First-principles data

crystal  symmetry  system  experiment  method  remark  result
trigonal HfWS2Se2  P3m1, No. 156  superlattice, 1/1 stacking  -  PBEsol  -  density of states N(E) averaged over approximately EF ± 0.4 eV 0.212 states/eV per atom
FeCoB2  Pbcm  2 + 2 superlattice  -  PBE  not the ground state  total magnetic moment per atom 0.2 μB/atom
TaNbN2  Pmm2  4 + 4 superlattice  -  PBE  -  mass per unit volume 11.45 g/cm3; average nearest-neighbor distance 2.226 Å; a 2.913 Å; b 2.914 Å; c 20.63 Å; average distance from Nb to its 6 nearest neighbors 2.242 Å
HfTiBC  Pc  2 + 2 superlattice  -  PBE  -  V/N 11 Å3/atom
monoclinic CdHgZn2Se2Te2  Pm, No. 6  superlattice, 1/1 stacking  -  RPBE  -  hole effective mass (harmonic mean over directions) 0.122 mₑ
ZrSnGeSiO8  Pm  1 + 1 superlattice  -  rigid-ion Morse (force field)  -  V/N 11 Å3/atom
Al2B2N2AsP  P-6m2  1 + 1 superlattice  -  PBE+D3(BJ)  -  V/N 15 Å3/atom
B2 RbBr  -  -  RbBr (Fm-3m): volume = 40.65 Å³/atom (diffraction)  r2SCAN+SOC  -  V/N 35 Å3/atom
orthorhombic RbCuS2  Cmcm, No. 63  -  -  r2SCAN+D3(BJ)  doubtful: it includes the strain energy of another functional's geometry  E_f -0.7 eV atom⁻¹
tetragonal Sr2TaSnO6  P4/mmm, No. 123  -  -  r2SCAN  -  mass per unit volume 6.958 g/cm3; average nearest-neighbor distance 2.190 Å; a 4.071 Å; c 8.221 Å; average distance from Sr to its 12 nearest neighbors 2.889 Å
monoclinic HfZrCN  C2/m, No. 12  superlattice, 1/1 stacking  -  PBEsol  doubtful: it includes the strain energy of another functional's geometry  E_f -1.5 eV atom⁻¹
ZrAsBr  -  sheet, two layers, parallel, As over Br  -  HSE06@PBE  doubtful  electron affinity (EA) 3.2 eV
tetragonal AlGaN2  P-4m2, No. 115  superlattice, 4/4 stacking  -  r2SCAN  -  hole effective mass (harmonic mean over directions) 0.753 mₑ
trigonal CoNiP2  P-3m1, No. 164  -  -  SevenNet-0 (machine-learned potential)  -  bulk modulus B 212 GPa
MgZnS2  P3m1  -  -  mBJ  -  effective mass of electrons 0.30 mₑ
rhombohedral Nb2CN  R-3m, No. 166  -  -  PBEsol  -  V/N 11 Å3/atom
monoclinic SbAsSSeI2  P21, No. 4  superlattice, 2/2 stacking  -  PET-MAD-S 1.6+D3(BJ) (machine-learned potential)  -  E_f -0.4 eV atom⁻¹
orthorhombic Mo2Ni2Cu2AlIr  Pmmm, No. 47  superlattice, 1/1 stacking  -  PBE  -  theoretical band-gap energy 0.0 eV
Ni2Pt2GeSi3  Pm  1 + 1 superlattice  -  MACE-MPA-0 (machine-learned potential)  -  isotropic shear modulus μ (Hill approximation) 65.46 GPa; Hill-averaged Young's modulus 172.8 GPa; ω_max(Γ) of the simulation cell 359.7 cm⁻¹
orthorhombic MgCdGe2As4  P2221, No. 17  superlattice, 2/2 stacking  -  r2SCAN  -  V/N 25 Å3/atom
trigonal Ti2NbVCr2N6  P3m1, No. 156  superlattice, 1/1 stacking  -  LDA  -  V/N 9 Å3/atom
monoclinic Na2BiSbS3Te  Cm, No. 8  superlattice, 1/1 stacking  -  BLYP  doubtful: it includes the strain energy of another functional's geometry  E_f -0.6 eV atom⁻¹
monoclinic AlGaNP  Pm, No. 6  superlattice, 3/3 stacking  -  MACE-MPA-0 (machine-learned potential)  -  V/N 16 Å3/atom
monoclinic Hf5Nb  Cm, No. 8  -  -  PBE  -  V/N 22 Å3/atom